Crystal; Symmetry; Case; Method; Remark; Result; experiment
Cu2CdGeSe2S2; P1; -; LAK; -; theoretical electronic band gap 0.81 eV; -
ordered In0.5Ga0.5As0.75Sb0.25; P3m1; +1.6% uniaxial strain parallel to [1-100]; SG4; -; lowest optical-branch frequency at the BZ center (negative for an imaginary mode) 26.03 cm^-1; -
Cu2CaSiS4; I-42m; -; PET-OMAD-S (machine-learned potential); without LO-TO splitting; highest-frequency Γ mode without LO–TO splitting 510 cm^-1; -
LaCoNiP2; I-4m2; -; HSE06 hybrid DFT; -; "density of electronic states g(E) within roughly 0.2 eV on either side of the Fermi level 0.327 states/eV per atom; spin polarization around the Fermi energy -5.37 %; Voigt–Reuss–Hill shear modulus 67.57 GPa; Hill-averaged Young's modulus 167.1 GPa; elastic stiffness coefficient c11 244.9 GPa; elastic stiffness coefficient c12 32.36 GPa"; -
Zr2Pt2GaAs; I-42d; -; GGA-PBEsol; -; formation enthalpy -1.01 eV per atom; -
CSi3; P-3m1; -; GGA-PBEsol; -; incompressibility 110 GPa; -
AlZn; Cm; -; HSE06 hybrid DFT; -; theoretical electronic band gap 0.00 eV; -
ordered PtGeTe0.5S0.5; P21; pressurized to 20 GPa; PBE0-1/3+SOC; -; theoretical E_g^dir 2.367 eV; -
SnSi6C; P3m1; -; DFT-LDA; -; average volume per atom 18.9 A^3/atom; -
CrCuSi2Te6; R3; -; r2SCAN meta-GGA; doubtful: it includes the strain energy of another functional's geometry; formation enthalpy -0.14 eV per atom; -
Cu3C; R-3c; -; r2SCAN meta-GGA; -; "ρ_calc 7.552 g/cm³; mean distance to the closest neighbouring atom 1.943 Å; unit-cell parameter a 4.603 Å; cell length c 14.57 Å; mean distance between the copper site and the 2 closest atoms 1.943 Å"; -
Sc2Co3Ga; R-3m; -; DFT-LDA; -; density of electronic states g(E) within roughly 0.2 eV on either side of the Fermi level 1.126 states/eV per atom; -
CsYIn2Br6; R3; -; HSE06 hybrid DFT; -; formation enthalpy -1.58 eV per atom; -
LaZrPb; P4/nmm; -; PET-MAD-S 1.6 (machine-learned potential); -; frequency of the highest optical mode at Γ in the computed cell 176.7 cm^-1; -
Ba2ZrGeO6; Fm-3m; on the lattice of Ba2ZrSnO6; GGA-PBEsol; -; "mean distance to the closest neighbouring atom 2.201 Å; mean distance between the germanium site and the 6 closest atoms 2.000 Å"; -
LaAuO3; R-3c; -; GGA-PBEsol; -; average volume per atom 13.6 A^3/atom; LaAuO3 (Pbcm): volume 15.02 Å³/atom (diffraction)